formula  symmetry  case  theory  result  lab value
NiO3V  P-1, No. 2  -  r²SCAN+U  shear modulus μ 92 GPa; elastic modulus 238 GPa  -
Ni4Sn3Sb  Pmm2  -  r²SCAN+rVV10  D_calc 8.81 g/cm^3; E_hull (compound itself excluded from the hull) 0 meV/atom; cohesion energy 4.37 eV/atom; D(E_F) 0.45 per eV per atom  -
(111) BiCaPt surface  F-43m, No. 216  -  r²SCAN+rVV10  surface formation energy 0.93 J m⁻²  -
Mg7Mo12O32Rb2  R-3m, No. 166  -  DFT (r2SCAN)  magnetic moment 0.00 μ_B/atom  -
(100) antiperovskite InNNi3 surface  -  sites: 1  RPA, on RPBE's structures  hydrogen adsorption energy in the random phase approximation -0.07 eV  -
spinel CdIn2S4  -  -  r²SCAN+rVV10  formation enthalpy -0.82 eV/atom  -
InTe  P-62c  -  DFT (r2SCAN)  average volume per atom 39.3 Å³ per atom  InTe (Fm-3m): volume 29.22 Å³/atom (diffraction)
KOsSc2  P4/nmm, No. 129  -  DFT (r2SCAN)  bulk modulus B_0 19 GPa  -
Al3Bi3O12Sc2  Ia-3d, No. 230  -  hybrid DFT (HSE06)  calculated direct band gap 4.66 eV  -
(211) O20PdTi9 surface  I-4, No. 82  on: cation  DFT (r2SCAN)  E_ad of H2O on a metal(loid) cation -1.36 eV; E_ad of NH3 on a metal(loid) cation -2.07 eV; relative energy of adsorption ΔE_ad(H2O) − ΔE_ad(NH3) at a surface metal or metalloid ion 0.70 eV  -
Bi3Rh3O11  Pn-3  neutral O vacancy  DFT (r2SCAN)  net moment change per monovacancy (ΔM_vac) 0.65 Bohr magnetons  -
BaTh5P6  P-3m1  -  DFT (r2SCAN)  formation enthalpy -1.68 eV/atom  -